Calculated properties

[GGA-PBEsol] BaSc2S2Se2 (space group Cccm): computed E_g^dir = 2.298 eV
[r2SCAN+D3(BJ)-ATM] CaMg2CdO4 (space group Cmmm), +3% biaxial strain in the (001) plane: computed E_g^dir = 3.312 eV
[HSE06 hybrid DFT] tetragonal CsAcF₄ (space group #123), +2% uniaxial strain parallel to [001]: computed E_g^dir = 8.149 eV
[vdW-DF2] rhombohedral Ga₂B₂P₃Sb (space group #160): computed E_g^dir = 0.362 eV
[HSE06 hybrid DFT] orthorhombic TiO₂ (space group #33), +2% uniaxial strain parallel to [010]: computed E_g^dir = 4.931 eV; vs experiment: unstrained TiO2 (anatase, I41/amd): smallest direct gap 3.98 eV (experiment quoted from earlier work)
[DD-RSH-CAM] trigonal InAlP₂ (space group #156), +1.5% (0001) biaxial strain: computed E_g^dir = 2.242 eV; vs experiment: Al0.5In0.5P (alloy, F-43m): smallest direct gap 2.69 eV (film, 5 K)
[DD-PBE0] CaZn2P2 (space group P-3m1), +4.5% uniaxial strain along [11-20]: computed E_g^dir = 1.289 eV
[r2SCAN+rVV10] monoclinic Cd₃Hg₃Se₂Te₄ (space group #8), +2.4% axial strain along [010] at fixed cross-section: computed E_g^dir = 0.220 eV